{"formula": "Ga4InP4Sb", "sg": "Imm2, #44", "case": "(100) facet, 6.0 Å thick film", "xc": "WC", "remark": "doubtful: it includes the strain energy of another functional's geometry", "E_surf [J m⁻²]": 0.76}
{"formula": "SrPdAl3", "sg": "I4mm", "case": "(100) surface, 10.8 Å film", "xc": "optB86b-vdW", "remark": "doubtful: it includes the strain energy of another functional's geometry", "E_surf [J m⁻²]": 1.20}
{"formula": "CoZn5Hf6N2", "sg": "R-3m, #166", "case": "distant pair", "xc": "LDA", "remark": "doubtful: it includes the strain energy of another functional's geometry", "pair binding energy (negative = bound) [eV]": -0.171}
{"formula": "Au2SnSb2", "sg": "R-3m", "xc": "HSE06", "remark": "doubtful: it includes the strain energy of another functional's geometry", "E_form [eV per atom]": -0.01}
{"formula": "InCdPSe", "sg": "R3m, #160", "xc": "r2SCAN", "average volume per atom [Å³/atom]": 27.2}
{"formula": "BaPd2InAl", "sg": "Cmme", "case": "Y substituting for Ba, 1 in 6", "xc": "r2SCAN", "unit-cell edge length a [angstrom]": 6.497, "unit-cell parameter b [angstrom]": 6.515, "length of lattice vector c [angstrom]": 10.55, "average distance from the dopant site to its 17 nearest neighbors [angstrom]": 3.430, "relative change in volume per atom [%]": -2.261}
{"formula": "beta-magnesium molybdate", "case": "Sn incorporated on the Mg sublattice (site 2 of 2), 1 out of 8", "xc": "HISS", "calculated largest eigenvalue gap in the neighborhood of the Fermi level [eV]": 3.769, "calculated HOMO-LUMO energy gap ΔEHL [eV]": 3.769, "experimental value": "undoped MgMoO4 (C2/m): band gap = 4.97 eV (single crystal, optical absorption edge)"}
{"formula": "CrInO3", "sg": "R-3, #148", "case": "neutral In on the Cr site, 40-atom host supercell", "xc": "PBEsol", "calculated largest eigenvalue gap in the neighborhood of the Fermi level [eV]": 0.558, "calculated HOMO-LUMO energy gap ΔEHL [eV]": 0.558}
{"formula": "LaSF", "sg": "P4/nmm", "case": "Se substituting for S, 1 in 8", "xc": "LDA", "calculated largest eigenvalue gap in the neighborhood of the Fermi level [eV]": 1.198, "calculated HOMO-LUMO energy gap ΔEHL [eV]": 1.198, "experimental value": "undoped LaSF (P4/nmm): band gap = 2.71 eV (powder, diffuse reflectance)"}
{"formula": "Sn3Si5Ge8", "sg": "R3m", "case": "As substituting for Ge (site 5 of 8), 1 in 24", "xc": "HSE06", "substitutional energy [eV]": 0.70}
{"formula": "Ta2Ir2AlSb", "sg": "I-42d", "case": "(110) surface, 8.6 Å film", "xc": "LDA", "work function φ [eV]": 4.62}
{"formula": "AgMo5", "sg": "C2/m, #12", "case": "neutral Mo vacancy (site 2 of 3), Ag-rich case, periodic cell with 36 atoms", "xc": "HSE06", "remark": "doubtful: it includes the strain energy of another functional's geometry", "formation energy [eV]": 3.51}
{"formula": "Ti2BN", "sg": "Cmcm, #63", "case": "(100) facet, 4.7 Å thick film", "xc": "PBEsol", "E_surf [J m⁻²]": 3.27}
{"formula": "Pd2CaSiP", "sg": "I4mm, #107", "case": "(100) facet, 6.2 Å thick film", "xc": "LDA", "work function φ [eV]": 4.29}
{"formula": "Sn3La4", "sg": "I-43d, #220", "case": "Ca incorporated on the La sublattice, 12.5% Ca doping", "xc": "optB88-vdW", "near-Fermi-level density of states (DOS, window half-width ≈ 0.4 eV) [states/eV per atom]": 0.758}
{"formula": "SrCuP", "sg": "P-6m2", "case": "neutral Cu-on-P antisite, 24-atom cell", "xc": "r2SCAN", "mean outward relaxation of the nearest neighbours around the defect [angstrom]": 0.138, "largest host-atom relaxation distance [angstrom]": 0.138}
{"formula": "Ga2Au2Sr", "sg": "Cmme, #67", "case": "Ge incorporated on the Ga sublattice (5-fold site), 1 out of 12", "xc": "r²SCAN+D3(BJ)-ATM", "substitutional energy [eV]": 0.19}
{"formula": "Sr2SbSnP", "sg": "P21/m, #11", "case": "(010) facet, 13.2 Å thick film", "xc": "r²SCAN+SOC", "calculated E_gap [eV]": 0.43}
{"formula": "NiTeS", "sg": "P3m1, #156", "xc": "LDA (VWN)", "calculated E_gap [eV]": 0.00}
{"formula": "disilicon tritelluride", "sg": "P-31m, #162", "xc": "LDA (VWN)", "near-Fermi-level density of states (DOS, window half-width ≈ 0.2 eV) [states/eV per atom]": 0.372}
{"formula": "FeCuSb", "sg": "R-3m, #166", "case": "Co incorporated on the Fe sublattice, 1 out of 8", "xc": "HSE06", "near-Fermi-level density of states (DOS, window half-width ≈ 0.4 eV) [states/eV per atom]": 0.317, "spin polarization near the Fermi level [%]": -5.42, "net spin magnetisation per cell [μ_B]": 19.62, "largest on-site spin moment [μ_B]": 2.883}
{"formula": "GaCo2Nb2Sb", "sg": "I-42d, #122", "xc": "r²SCAN+rVV10", "average volume per atom [Å³/atom]": 16.2}
{"formula": "La3GeS2", "sg": "Immm, #71", "case": "(001) facet, 18.8 Å thick film", "xc": "r2SCAN", "work function φ [eV]": 2.08}
{"formula": "Co5Fe2Si", "sg": "Pbam, #55", "case": "(100) facet, 7.2 Å thick film", "xc": "PET-OMat-S (machine-learned potential)", "E_surf [J m⁻²]": 2.54}